Computed values

HSE gives barium titanium phosphide (Ba4TiP4) [P-43n] an average volume per atom of 31.9 Å³ per atom. Experimentally, it has a volume of 31.70 Å³/atom (diffraction). r2SCANh gives Tm8Pb15SrSb8O48 [P1] (NM calculation) an average volume per atom of 14.0 Å³ per atom. r²SCAN predicts that sodium zinc telluride (Na2ZnTe2) [Ibam] has an average volume per atom of 28.9 Å³ per atom. HSEsol predicts that Cs16IF15 [Fm-3m] has an average volume per atom of 25.4 Å³ per atom. r²SCAN predicts that indium aluminum nitride (InAl2N3) [Cmc21] has an average volume per atom of 11.9 Å³ per atom. r2SCAN+rVV10 gives cesium yttrium oxide (CsY3O5) [Pnma] an average volume per atom of 17.4 Å³ per atom. r2SCAN+rVV10 gives AgAlSeS [Cc] an average volume per atom of 22.5 Å³ per atom. r²SCAN predicts that Ni2Si (dinickel silicide) [I4/mmm] has an average volume per atom of 12.2 Å³ per atom. Experiment gives Ni2Si (P63/mmc) a volume of 10.51 Å³/atom (diffraction). r²SCAN gives orthorhombic praseodymium scandium oxide an average volume per atom of 13.2 Å³ per atom. In experiments on PrScO3 (Pnma), the volume is 13.01 Å³/atom (298 K, diffraction). r2SCAN+rVV10 gives the La-Mg-Sn compound La4Mg3Sn [R-3m] an average volume per atom of 30.8 Å³ per atom. r²SCAN gives the Ti-Rh compound Ti3Rh5 [Pbam] an average volume per atom of 14.4 Å³ per atom. Measurements on Ti3Rh5 (Pbam) find a volume of 14.24 Å³/atom (diffraction). r²SCAN predicts that the Mn-Fe compound Mn2Fe [I4/mmm] has an average volume per atom of 13.5 Å³ per atom.